Calculated properties

## SrCuSi (P6_3/mmc)
HSE06 results
density of states within about 0.2 eV of the Fermi level: 0.408 states/eV per atom

## Ru2CuAl (P4/mmm), using the Pt2CuAl cell parameters
WC results
density of states within about 0.2 eV of the Fermi level: 1.123 states/eV per atom
mean Fermi velocity: 3.242 10⁵ m/s

## Ti3Mn2Pd (P4/mmm), on the lattice of Hf3Mn2Pd
r2SCAN-L results
density of states within about 0.2 eV of the Fermi level: 0.455 states/eV per atom

## SrAuGe3 (I4mm)
PBEsol results
density of states within about 0.2 eV of the Fermi level: 0.251 states/eV per atom
Drude plasma energy (mean over directions): 4.995 eV
Drude plasma energy (in the basal plane): 5.895 eV
Drude plasma energy (along c): 2.314 eV
resistivity times mean free path, ρλ (mean over directions): 19.41 10⁻¹⁶ Ω m²
resistivity times mean free path, ρλ (in the basal plane): 14.32 10⁻¹⁶ Ω m²

## Nb7Mo (P4/mmm)
optB88-vdW results
density of states within about 0.2 eV of the Fermi level: 1.346 states/eV per atom

## CsCl-type RuSi (Pm-3m)
PBEsol results
density of states within about 0.2 eV of the Fermi level: 0.112 states/eV per atom

## V2Mn (I4/mmm), -1.5% equibiaxial strain in (110), other strain components zero
optB88-vdW results
density of states within about 0.2 eV of the Fermi level: 0.493 states/eV per atom
mean Fermi velocity: 5.330 10⁵ m/s
energy relative to the unstrained cell: 9.245 meV/atom
mean in-plane stress, positive in tension: -8.233 GPa

## ScTiN (P-6m2), on the lattice of ScZrN
PBEsol results
remark: doubtful: the average over energy may be far from the value at the Fermi level itself, and can even change the other way
density of states within about 0.2 eV of the Fermi level: 0.649 states/eV per atom

## Co2N (Pnnm), (001) biaxial strain, ε = +2.4%
r2SCAN+rVV10 results
density of states within about 0.2 eV of the Fermi level: 0.806 states/eV per atom
energy relative to the unstrained cell: 12.76 meV/atom
mean in-plane stress, positive in tension: 9.406 GPa

## TiPtAl2 (P4/mmm), using the TiCuAl2 cell parameters
LDA results
density of states within about 0.2 eV of the Fermi level: 0.488 states/eV per atom
mean Fermi velocity: 4.820 10⁵ m/s

## InBPSb (Pmm2)
WC results
density of states within about 0.2 eV of the Fermi level: 0.240 states/eV per atom

## TaCo2B2 (I4/mmm), -2.25% biaxial strain in the (110) plane
LDA results
density of states within about 0.2 eV of the Fermi level: 0.541 states/eV per atom

## CaPtAl (P-62m)
LDA results
density of states within about 0.2 eV of the Fermi level: 0.473 states/eV per atom

## ZrTaHf2 (Fm-3m)
LDA (VWN) results
density of states within about 0.2 eV of the Fermi level: 1.826 states/eV per atom
mean Fermi velocity: 3.656 10⁵ m/s

## L12 Mn3Ge (Pm-3m), +2% equibiaxial strain in (001), other strain components zero
HSE06 results
density of states within about 0.2 eV of the Fermi level: 0.559 states/eV per atom
spin polarisation near the Fermi level: -51.35 %
largest spin moment on one atom: 4.392 μB
measured: unstrained Mn3Ge (Pm-3m): ordered moment = 0.87 μB (powder, for Mn, saturation magnetisation per Mn)

## MgCuInSn (P3m1)
PBEsol results
density of states within about 0.2 eV of the Fermi level: 0.275 states/eV per atom
shear modulus (Hill average): 30.49 GPa
Young's modulus (Hill average): 77.79 GPa
elastic constant C11: 94.31 GPa
elastic constant C12: 38.43 GPa
elastic constant C13: 33.35 GPa

## Fe5Ga (Cmmm)
PBEsol+SOC results
density of states within about 0.2 eV of the Fermi level: 0.804 states/eV per atom
largest spin moment on one atom: 2.424 μB
largest orbital moment on one atom, in size: 0.066 μB

## TiPt5 (Cmmm)
r2SCAN+rVV10 results
density of states within about 0.2 eV of the Fermi level: 0.771 states/eV per atom

## ordered GaTe0.5S0.5 (R3m)
PBEsol results
density of states within about 0.2 eV of the Fermi level: 0.261 states/eV per atom
mean Fermi velocity: 7.076 10⁵ m/s

## ordered Sn0.5Ge0.2Si0.3 (Imm2), (100) biaxial strain, ε = -1.6%
WC results
density of states within about 0.2 eV of the Fermi level: 0.116 states/eV per atom

## WNbGe2Si2 (Cm)
r²SCAN results
density of states within about 0.2 eV of the Fermi level: 0.255 states/eV per atom
Drude plasma energy (mean over directions): 4.188 eV
resistivity times mean free path, ρλ (mean over directions): 18.19 10⁻¹⁶ Ω m²

## Sn7C3 (Imm2)
LDA results
density of states within about 0.2 eV of the Fermi level: 0.244 states/eV per atom

## ordered Ta0.75Nb0.25 (Cmcm)
PBEsol results
density of states within about 0.2 eV of the Fermi level: 1.326 states/eV per atom

## Y2NiGa (P4/mmm)
LDA (VWN)+SOC results
density of states within about 0.2 eV of the Fermi level: 0.581 states/eV per atom